Calculated properties

compound; space group; experiment; functional; atomic volume [A^3/atom]
CaCu3Ti4O12; Im-3; volume = 10.09 Å³/atom (diffraction); r2SCAN+U; 10.1
KPd2GaSe4; P4/nmm; -; HSE06; 23.6
Ge2SiO6; Ibam; -; r²SCAN; 15.0
Hf8Ge15RuO48; P1; -; r²SCAN; 14.0
GaCr2RhO6; Pna2_1; -; HSE06; 10.3
Sc2WAl3; P4_332; -; r²SCAN; 18.1
LuHf2ZrC2N2; Pmma; -; r²SCAN; 12.6
HfW7; Im-3m; -; r²SCAN; 16.3
SrLa2Al3O9; P4/mmm; -; r²SCAN; 10.9
Mg3WO6; Pa-3; -; r²SCAN; 11.8
Ca2Tl3InN; P3m1; -; r2SCAN+rVV10; 24.6
GeW2Se4S; P3m1; -; r²SCAN; 22.5
AgHg2CdInTeS4; C222_1; -; r2SCAN+rVV10; 26.6
Sc3InO6; Pcca; -; HSE06; 12.2
Ti6ON; P-31c; -; r²SCAN; 13.6
SrCu2GeSe2S2; P3_121; -; r²SCAN; 22.4
RhAsSe; P2_13; -; r2SCAN+rVV10; 17.6
Cu2InGa5As4S4; P-4m2; -; r²SCAN; 21.3
CuMg8Hg6MoTe16; Cm; -; r2SCAN+rVV10; 33.1
SnSO4; Pnma; volume = 13.87 Å³/atom (diffraction); HSEsol; 15.1
KNi12Be8CdAs4; Pmmm; -; r²SCAN; 12.8
NaMg2AlTe4; I-42m; -; r2SCAN+rVV10; 33.5
TbHSe; P-6m2; -; r²SCAN; 16.8
LaRuIrSi2; I-4m2; -; r²SCAN; 17.8
LaTaO4; C2/c; LaTaO4 (Cmc21): volume = 13.70 Å³/atom (diffraction); HSE06; 13.8
Ag7S4; P2_1; -; r²SCAN; 20.3
SrAcAlTiO6; P4_2/mmc; -; r²SCAN; 11.7
BeB12H12; P6_2; -; r²SCAN; 8.6
HfZr2N; Cmc21; -; r²SCAN; 17.9
CeFeGe2; Immm; -; r²SCAN; 19.0
Ti3Ag2Al4; I4/mmm; -; r²SCAN; 16.2
Ba2Ge2C3; C2/m; -; PBEsol; 22.1